Calculated properties

Fe2NaO3 [P-3m1], +0.75% uniaxial strain along [1-100] by DFT-PBE (remark: not the ground state) → volume 10.8 Å³/atom [lab value: unstrained Fe2NaO3 (P-3m1): volume = 10.42 Å³/atom (diffraction)]
VLuNaO4 [Pbcm] by PBE+U → volume 12.2 Å³/atom
Ti (titanium) [P6/mmm], -0.8% biaxial strain in the (11-20) plane by DFT (LDA) → volume 15.7 Å³/atom [lab value: unstrained Ti (P63/mmc): volume = 17.66 Å³/atom (diffraction)]
Zn2NiMnTe4 [Pmm2], -2% biaxial strain in the (001) plane by DFT-PBE (remark: doubtful) → volume 27.9 Å³/atom
BiNaRb2F6 [P4/mmm] by DFT-PBEsol → volume 19.2 Å³/atom [lab value: BiNaRb2F6 (Fm-3m): volume = 18.24 Å³/atom (diffraction)]
ZnHgS2 [Cm], +1.6% biaxial strain in the (001) plane by DFT-PBE → volume 23.7 Å³/atom
Zr2V3W4Mo [Cmm2], +1% uniaxial strain along [010] by MACE-MPA-0 (machine-learned potential) → volume 16.5 Å³/atom
In2SeS [Pmn21] by DFT (LDA) → volume 23.4 Å³/atom
Ti3NbSi2Ge2 [Pmmm], +0.75% uniaxial strain along [001] by DFT-PBE → volume 15.8 Å³/atom
Al4Ba [I4/mmm], +1.5% biaxial strain in the (001) plane by SevenNet-l3i5 (machine-learned potential) → volume 24.2 Å³/atom
Sn4GeS3Te2 [R3m], +0.5% biaxial strain in the (0001) plane by DFT-PBE → volume 27.3 Å³/atom
Ga2In2SbAs3 [Pm] by DFT-PBEsol → volume 26.8 Å³/atom
ReWCa2O6 [Fm-3m] by DFT-PBEsol → volume 12.1 Å³/atom
Ta2VN3 [P-6] by PET-OMat-S (machine-learned potential) → volume 10.8 Å³/atom
wurtzite SnC [P63mc] by DFT-PBEsol → volume 16.0 Å³/atom
Ti4Si3Ge [Pmmm], -2% biaxial strain in the (010) plane by PET-OMat-S (machine-learned potential) → volume 14.9 Å³/atom